Computed values

crystal & space group & case & measured & functional & remark & result \\
\hline
trigonal ordered Cd$_{0.5}$Hg$_{0.5}$S & P3m1 & - & - & r2SCAN meta-GGA & - & atomic volume 25.8 A^3/atom \\
rhombohedral zinc indium oxide (Zn$_3$In$_2$O$_6$) & R3m & - & - & DFT (PBEsol) & - & atomic volume 12.8 A^3/atom \\
CuSeS & Pca21 & +3% biaxial strain in the (001) plane & - & WC & - & near-Fermi-level density of states (DOS, window half-width ≈ 0.4 eV) 0.580 states/eV per atom; E$_{strain}$ 12.90 meV/atom; half-trace of the in-plane stress tensor (compression negative) 3.587 GPa \\
orthorhombic AlBN$_2$ & Pmmn & - & - & rev-vdW-DF2 & doubtful & hole effective mass (harmonic mean over directions) 1.052 m0 \\
monoclinic SnGe$_3$TeSe$_3$ & Pm & +2.4% (001) biaxial strain, out-of-plane dimension fixed & - & HSE06@PBE & - & calculated minimum vertical band gap 1.235 eV \\
CaCoSi$_2$O$_6$ pyroxene & - & under uniaxial strain of -1% in the [010] direction & unstrained CaCoSi2O6 (C2/c): ordered moment = 3.3 μB (for Co, neutron powder diffraction) & PBEsol+U & - & largest local magnetic moment (spin contribution) 2.654 μ_B \\
rhombohedral KNbO3 & R3m & +1.6% biaxial strain in the (0001) plane & - & DFT (PBE) & - & lowest zone-center optical phonon frequency (negative if imaginary) 158.9 cm^-1 \\
trigonal AlSb$_2$PTe$_5$ & P$\bar{3}$m1 & 33% unlike-species pairs, P$\bar{3}$m1 ordering & - & MACE-MPA-0 (machine-learned potential) & doubtful: it includes the strain energy of another functional's geometry & enthalpy of formation -0.06 eV atom⁻¹ \\
wurtzite GaAs & P63mc & - & GaAs (F-43m): volume = 22.59 Å³/atom (diffraction) & RPBE & - & atomic volume 24.7 A^3/atom \\
BiSb$_3$Se$_3$Te$_3$ & - & two-dimensional (2D) nanosheet, uniaxial strain of +3% in the sheet plane, transverse to the shortest primitive vector & - & PBE+D3(BJ) & doubtful & electron affinity χ 4.94 eV \\
PbSnS2 & R-3m & - & - & PET-OMat-S (machine-learned potential) & without LO-TO splitting & maximum zone-center phonon frequency (no LO-TO splitting) 220 cm^-1 \\
trigonal Al$_4$Te$_2$SeS & P3m1 & (0001) in-plane biaxial strain of +1.5% & - & CHGNet 0.3.0+D3(BJ) (machine-learned potential) & without LO-TO splitting & maximum zone-center phonon frequency (no LO-TO splitting) 389 cm^-1 \\
β-GaAlO$_3$ & C2/m & (010) in-plane biaxial strain of +1.2% & - & DFT (PBE) & - & a-axis length 12.31 angstrom; unit-cell parameter b 2.976 angstrom; c-axis length 5.855 angstrom; volumetric mass density 4.624 g/cm³; mean distance to the closest neighbouring atom 1.878 angstrom; shortest Al–neighbor distance in the first coordination shell 1.891 angstrom \\
C15 SrIr$_2$ & - & (001) in-plane biaxial strain of +1% & - & DFT (PBEsol) & - & near-Fermi-level density of states (DOS, window half-width ≈ 0.2 eV) 1.048 states/eV per atom; E$_{strain}$ 2.314 meV/atom; half-trace of the in-plane stress tensor (compression negative) 2.083 GPa \\
Zn3SeTe2 & Imm2 & - & - & r2SCAN meta-GGA & - & atomic volume 26.5 A^3/atom \\
rhombohedral Tl$_4$C$_2$TeSe & R3m & - & - & DFT (PBEsol) & - & atomic volume 25.4 A^3/atom \\
Zn2STe & P-4m2 & - & - & DFT (PBEsol) & - & atomic volume 23.3 A^3/atom \\
wurtzite ZnSe & P6$_3$mc & (0001) in-plane biaxial strain of +1% & - & Stillinger-Weber (force field) & - & E$_{strain}$ 1.592 meV/atom; half-trace of the in-plane stress tensor (compression negative) 1.140 GPa \\
tetragonal Ge$_2$SiN$_4$ & I$\bar{4}$2d & under uniaxial strain of -1.5% in the [100] direction & - & DFT (PBE) & - & E$_{strain}$ 1.460 meV/atom; σ (uniaxial, tension positive) -2.726 GPa \\
trigonal cobalt silver aluminum arsenide (Co$_2$Ag$_2$AlAs) & P3m1 & - & - & DFT (PBE) & - & near-Fermi-level density of states (DOS, window half-width ≈ 0.2 eV) 0.737 states/eV per atom; spin polarisation of the electronic states near the Fermi level -12.48 % \\
MgZnSe2 & Cmmm & - & - & PBE+D3 & - & atomic volume 25.9 A^3/atom \\
HP3-SiS$_2$ & - & (001) in-plane biaxial strain of +1.5% & - & PET-OMat-S (machine-learned potential) & - & E$_{strain}$ 0.697 meV/atom; half-trace of the in-plane stress tensor (compression negative) 0.326 GPa \\
monoclinic scandium indium gallium sulfide (Sc$_2$InGaS$_6$) & Cm & (001) in-plane biaxial strain of +2% & - & PET-OMat-S (machine-learned potential) & - & atomic volume 23.0 A^3/atom \\
orthorhombic MoReS$_2$Te$_2$ & Imm2 & (001) in-plane biaxial strain of +1.2% & - & r2SCAN meta-GGA & - & maximum first-shell bond length around rhenium 2.351 angstrom; relative change in the (001) interplanar spacing -1.344 % \\
kagome FeGe & - & ferromagnetically ordered & FeGe (hexagonal, P6/mmm): ordered moment = 1.67 μB (for Fe, 4.2 K) & DFT-LDA & - & near-Fermi-level density of states (DOS, window half-width ≈ 0.4 eV) 0.795 states/eV per atom; spin polarisation of the electronic states near the Fermi level -51.26 %; largest local magnetic moment (spin contribution) 1.433 μ_B \\
tetragonal ordered AuCl$_{0.5}$Br$_{0.5}$ & P4/mmm & - & - & r²SCAN+D3(BJ) & doubtful & near-Fermi-level density of states (DOS, window half-width ≈ 0.2 eV) 0.147 states/eV per atom \\
K₂AgGaF₆ & Fm3̄m, cubic & fixed K₂AgInF₆ cell & - & DFT (PBEsol) & - & mean distance to the closest neighbouring atom 2.230 angstrom \\
LiCa2GaO4 & P4/mmm & - & - & PW91 & - & atomic volume 12.4 A^3/atom \\
rhombohedral CaAg$_4$PSb & R3m & - & - & PET-MAD-S 1.6 (machine-learned potential) & - & c$_{44}$ 13.36 GPa \\
orthorhombic iridium palladium nickel silicide (IrPdNiSi$_6$) & Imm2 & - & - & PET-OMat-S (machine-learned potential) & - & lowest zone-center optical phonon frequency (negative if imaginary) 80.57 cm^-1 \\
tetragonal rubidium calcium hydride (Rb$_2$CaH$_4$) & I4/mmm & (110) in-plane biaxial strain of -1% & - & mBJ & doubtful & electron effective mass 1.03 m0 \\
ZnCd3S4 & P-43m & - & - & DFT (PBEsol) & - & arithmetic mean of the Voigt and Reuss shear moduli 20.84 GPa; aggregate Young's modulus Y (VRH) 56.56 GPa; c$_{11}$ 81.84 GPa; c$_{12}$ 57.76 GPa; c$_{44}$ 30.10 GPa \\